First-principles data

Crystal	Space group	System	Functional	Remark	Formation energy [eV per atom]	experiment
Ca$_{3}$Mn$_{2}$TiO$_{8}$	P1, No. 1	-	PBE+U	-	-2.92	-
NaInTe$_{2}$	I4/mcm, No. 140	-	PET-OMat-S+D3(BJ) (machine-learned potential)	-	-0.58	-
ScTaTi$_{4}$	F-43m, No. 216	-	PET-OMat-S (machine-learned potential)	-	0.26	-
Mg$_{2}$La	P6$_{3}$/mmc, No. 194	-	LDA	-	0.01	-
GeBi$_{3}$SbTe$_{7}$	P3m1, No. 156	-	rVV10	-	-0.18	-
Pt$_{5}$NiGe$_{2}$Si	Pm, No. 6	-	PBEsol	doubtful: it includes the strain energy of another functional's geometry	-0.47	-
Sn4C3Ge	P3m1	-	LDA	-	0.84	-
ZrSi$_{3}$C$_{4}$	P3m1, No. 156	-	PBE	-	-0.13	-
MgSiV2O8	Amm2	-	r2SCAN	doubtful: it includes the strain energy of another functional's geometry	-2.43	-
NbGeSiO$_{6}$	P2, No. 3	-	PBEsol	-	-2.18	-
LiAlIr$_{4}$O$_{8}$	F-43m, No. 216	-	LDA	doubtful: it includes the strain energy of another functional's geometry	-1.23	-
AlB2N3	R-3c	-	LDA	doubtful: it includes the strain energy of another functional's geometry	-1.28	-
ε-NbN	-	input structure in space group P63/mmc	PBEsol	doubtful: it includes the strain energy of another functional's geometry	-1.18	NbN (phase not stated): formation enthalpy = -235.1 kJ/mol (298 K)
Cu$_{2}$CdZnO$_{4}$	Pm, No. 6	-	AM05	-	-0.73	-
MgSbSe3	R-3	-	PBE+D3(BJ)	-	-0.48	-
Zn8S2Se3Te3	Pmm2	-	SevenNet-0 (machine-learned potential)	-	-0.44	-
CuGaO$_{2}$	P4mm, No. 99	-	LDA	-	-0.92	-
AuCuO	Cmme, No. 67	-	PBE	-	-0.12	-
InS	P6$_{3}$/mmc, No. 194	hexagonal wurtzite as starting point	PBE+D3(BJ)	-	-0.40	InS (Pnnm): formation enthalpy = -32 kcal/mol (298 K)
Ru3Sb4	C2/m	-	PET-OMAD-S (machine-learned potential)	-	-0.11	-
FeAl$_{3}$O$_{6}$	Pc, No. 7	-	PBE+U	-	-2.98	-
HfTiO4	Pc	-	PBEsol	-	-3.39	HfTiO4 (orthorhombic alpha-PbO2 type, disordered, Pbcn): formation enthalpy = -2034 kJ/mol (powder, 298 K, oxide-melt solution calorimetry with tabulated oxide enthalpies)
MnCoPb	F-43m, No. 216	-	MACE-MPA-0 (machine-learned potential)	-	0.76	-
HfZrTi$_{2}$Se$_{8}$	Pmm2, No. 25	-	PBE	doubtful: it includes the strain energy of another functional's geometry	-1.03	-